DFT results

WC gives cadmoselite (cadmium(II) selenide) a calculated band-gap energy of 0.46 eV. Measurements on it find a band gap of 1.7 eV (hexagonal).
DFT-r2SCAN predicts that the (001) face of tungsten digermanide in I4/mmm (12.3 Å film) has a vacuum work function of 4.59 eV.
DFT-r2SCAN gives Co3Pt2Ni3 in P4mm a D(E) averaged from about 0.4 eV below to about 0.4 eV above EF of 0.934 states/eV per atom, a spin polarisation of the electronic states near the Fermi level of -68.29 % and a highest spin moment of any atom of 2.062 μ_B.
DFT-r2SCAN gives a neutral Ta vacancy in TaWC2 in Pmm2 (32-atom cell) a mean radial shift ⟨Δr⟩ of the defect's first neighbours (negative if inward) of 0.149 Å and a largest displacement of a host atom of 0.174 Å.
DFT-PBE gives BaSrTi2O6 in Fm-3m an E_f of -3.11 eV per atom.
DFT (LDA) gives the (110) surface of TiCo in Pm-3m (12.5 Å film) a highest spin moment of any atom of 0.002 μ_B.
MACE-MPA-0 (machine-learned potential) predicts that I substituting for S in MgCo2S4 in Fd-3m (1 in 16) has a substitution energy of 1.15 eV.
DFT-r2SCAN predicts that the (11-20) surface of wurtzite GaAs in P63mc (10.1 Å film) has a calculated band-gap energy of 1.49 eV. In experiments on bulk GaAs (cubic, F-43m), the band gap is 1.42 eV (direct).
PET-OMAD-S (machine-learned potential) predicts that ordered Al0.75Ga0.25Sb in P-43m has a bulk elastic modulus of 47 GPa.
DFT-PBE gives the (010) face of HfTiN in Pmn21 (10.4 Å film) a vacuum work function of 3.71 eV.
MS2 predicts that the (001) face of Li4PH in I41/a (9.0 Å film) (remark: doubtful: it includes the strain energy of another functional's geometry) has a surface formation energy of 0.73 J/m2.
MACE-MPA-0 (machine-learned potential) predicts that Ba4ScSbTa2O12 in P4/mmm has a C44 of 61.24 GPa and a highest Γ-point phonon frequency of the simulation cell of 718.1 cm-1.
DFT-PBE predicts that NbW2 in P-3m1 has an average volume per atom of 16.6 Å³ per atom.
DFT-PBE gives ordered Hf0.5Ti0.5O2 in P21/m an E_f of -3.23 eV per atom. Experiment gives HfTiO4 (orthorhombic alpha-PbO2 type, disordered, Pbcn) a formation enthalpy of -2034 kJ/mol (powder, 298 K, oxide-melt solution calorimetry with tabulated oxide enthalpies).
PET-OMat-S (machine-learned potential) predicts that the (11-20) face of ZrWC2 in P-6m2 (6.2 Å film) has a surface formation energy of 2.97 J/m2.
DFT-PBEsol predicts that the (100) face of Zr2Ti2NbN5 in C2/m (17.9 Å film) has a surface formation energy of 2.75 J/m2.